Computed values

We ran PBEsol+D3(BJ) on Li5PTe (No. 123) and found that its average electron effective mass is 0.39 mₑ.
When GaPbBO4 (No. 62) is calculated with DFT-r2SCAN, the cell parameter a is 7.038 Å, the unit-cell parameter b is 5.918 Å, the cell length c is 8.263 Å, the density ρ is 6.788 g/cc and the ⟨d_NN⟩ is 1.665 Å. As measured, it has a = 6.994, b = 5.893, c = 8.249 Å (299 K, diffraction, on the paper's own axes).
When SOI2 (No. 11) is calculated with GW (G₀W₀@HSE06), the calculated minimum direct band gap is 2.417 eV.
We ran PET-OMat-S (machine-learned potential) on the Mo-Ir compound MoIr7 (No. 187) and found that its enthalpy of formation is -0.1 eV/atom.
We ran PET-OMAD-S (machine-learned potential) on the Mg-Au-Pb compound Mg4Au3Pb (No. 166) (remark: without LO-TO splitting) and found that its ω_max(Γ) is 233 cm-1.
When C13H17Br2N5O2Pt (P-1) is calculated with BEEF-vdW (remark: doubtful: it includes the strain energy of another functional's geometry), the enthalpy of formation is -0.2 eV/atom.
When the Zr-Fe-Rh compound Zr2FeRh (No. 65) is calculated with DFT-r2SCAN, the electronic density of states near the Fermi level (within about 0.2 eV) is 0.598 states/eV per atom, the spin polarisation near the Fermi level is 25.59 % and the largest atomic spin magnetic moment is 1.813 Bohr magnetons.
We ran N12 on Os4Sr2GeP3 (No. 38) (under 12 GPa) and found that its electronic density of states near the Fermi level (within about 0.2 eV) is 0.361 states/eV per atom.